Task: estimate the r2SCAN result for Ba4SnC3 (P21/m).
Answer: K_0 32 GPa

Task: estimate the r²SCAN+U result for FePO4 (C2221).
Answer: K_0 9 GPa
As measured, FePO4 (P3121) has a bulk modulus of 24.2 GPa (high-pressure neutron powder diffraction).

Q: What does r²SCAN+U give for MoSbO4 (P-421m)?
A: The K_0 is 208 GPa.

Q: What does r²SCAN+rVV10 give for AcRhS3 (Pnma)?
A: The K_0 is 99 GPa.

Q: What does r²SCAN+rVV10 give for uzonite (As4S5)?
A: The K_0 is 14 GPa.

Task: estimate the r2SCAN result for Fe2CuAl2 (I4/mmm).
Answer: K_0 142 GPa

Q: What does r²SCAN+rVV10 give for MnGaAlTe3Se (P1)?
A: The K_0 is 35 GPa.

Q: What does r2SCAN give for Zr2Be2SiB (P-62m)?
A: The K_0 is 157 GPa.

Task: estimate the r2SCAN result for CoS2 (Pa-3).
Answer: K_0 116 GPa
Measurements on it find a bulk modulus of 94 GPa (X-ray diffraction in a diamond anvil cell).

Task: estimate the r²SCAN+U+rVV10 result for FeAsO4 (C2221).
Answer: K_0 14 GPa

Q: What does r²SCAN+rVV10 give for AgCu2AsS4 (I-4)?
A: The K_0 is 78 GPa.

Task: estimate the r²SCAN+U result for CoVO3 (P-1).
Answer: K_0 185 GPa

Task: estimate the r²SCAN+rVV10 result for zinc blende GaBi.
Answer: K_0 45 GPa

Q: What does r²SCAN+rVV10 give for Ti2MnNiGe2 (Pmn21)?
A: The K_0 is 149 GPa.

Q: What does r²SCAN+U give for Y2Cu2O5 (Pbam)?
A: The K_0 is 149 GPa.

Q: What does r²SCAN+U give for CuCrO2 (R-3m)?
A: The K_0 is 170 GPa.
When CuCrO2 (R-3m) is measured, the bulk modulus is 156 GPa (delafossite, powder, 298 K, 3rd-order Birch-Murnaghan fit, high-pressure XRD).

Q: What does r2SCAN give for SrSn2Sb2As4 (P-3m1)?
A: The K_0 is 41 GPa.

Q: What does r²SCAN+rVV10 give for Bi2B9S9 (P-3m1) (no spin)?
A: The K_0 is 44 GPa.

Task: estimate the r2SCAN result for BeSiN2 (R-3m).
Answer: K_0 289 GPa

Q: What does r²SCAN+U give for V3SiO6 (I41/amd)?
A: The K_0 is 150 GPa.

Q: What does r²SCAN+U+rVV10 give for Li7MgMn6Se7Br7 (P3)?
A: The K_0 is 34 GPa.

Task: estimate the r²SCAN+U result for YMnO3 (P63cm).
Answer: K_0 165 GPa

Task: estimate the r2SCAN result for Co2IrSb (I-4m2).
Answer: K_0 204 GPa

Q: What does r2SCAN give for YSc5N6 (C2/m)?
A: The K_0 is 203 GPa.

Task: estimate the r2SCAN result for AuIn2AsTe2 (I-42m).
Answer: K_0 26 GPa

Q: What does r2SCAN give for MgBe2H6 (P21/c)?
A: The K_0 is 12 GPa.

Task: estimate the r²SCAN+U result for BeMn2F6 (Pnma).
Answer: K_0 81 GPa

Task: estimate the r2SCAN result for Ca5MgFe4(CO3)12 (P-1).
Answer: K_0 55 GPa

Task: estimate the r²SCAN+U result for CuSiF6 (P-1).
Answer: K_0 43 GPa

Q: What does r2SCAN give for Ba2MgMoO6 (Fm-3m)?
A: The K_0 is 134 GPa.

Q: What does r2SCAN give for Ti3MnFe2N (F-43m)?
A: The K_0 is 164 GPa.

Q: What does r2SCAN give for Os12Ir5B17 (P-6m2)?
A: The K_0 is 360 GPa.